Crystal; Symmetry; Method; Remark; Result; observed
rhombohedral ScSb₂InO₆; R3; r2SCAN meta-GGA; doubtful; me* 0.65 m0; -
Ta2V2C3; R3m; PET-MAD-S 1.6 (machine-learned potential); -; volume per atom 11.1 Å^3/atom; -
cubic PdY₃Ba; Pm3̄m; DFT (PBEsol); -; "direction-averaged ρλ 21.70 10⁻¹⁶ Ω m²; isotropic Poisson ratio (VRH) 0.304; longitudinal wave velocity of the polycrystalline aggregate 3.786 km/s; aggregate shear-wave velocity VS 2.009 km/s; Debye temperature from elastic constants 206.6 K"; -
orthorhombic AuAgCo₂Ca₂Ge₄; C222; DFT-LDA; "not the ground state; doubtful: it includes the strain energy of another functional's geometry"; excess enthalpy over a mechanical mixture of I4̄m2 CaCoAuGe₂ and I4̄m2 CaCoAgGe₂ -0.984 meV per atom; -
monoclinic GeSn₄C; Cm; DFT (PBEsol); -; softest optical mode frequency at q = 0 (negative if unstable) 30.19 cm-1; -
monoclinic ordered Cs₁.₅Rb₀.₅AuBi; Pm; r2SCAN meta-GGA; doubtful; "mean electronic dielectric constant ε∞ 7.157; direction-averaged n(0) 2.675"; -
rock-salt cesium fluoride; Fm3̄m; PET-OMAD-S (machine-learned potential); -; K0 26 GPa; bulk modulus = 25 GPa (295 K, average of room-temperature measurements in Landolt-Börnstein)
Ca2ZrFeO6; Fm-3m; r2SCAN meta-GGA; -; "N(E) within ~0.2 eV of EF 0.152 states/eV per atom; near-EF spin polarization 97.22 %; maximum site-projected spin moment 3.384 μ_B"; -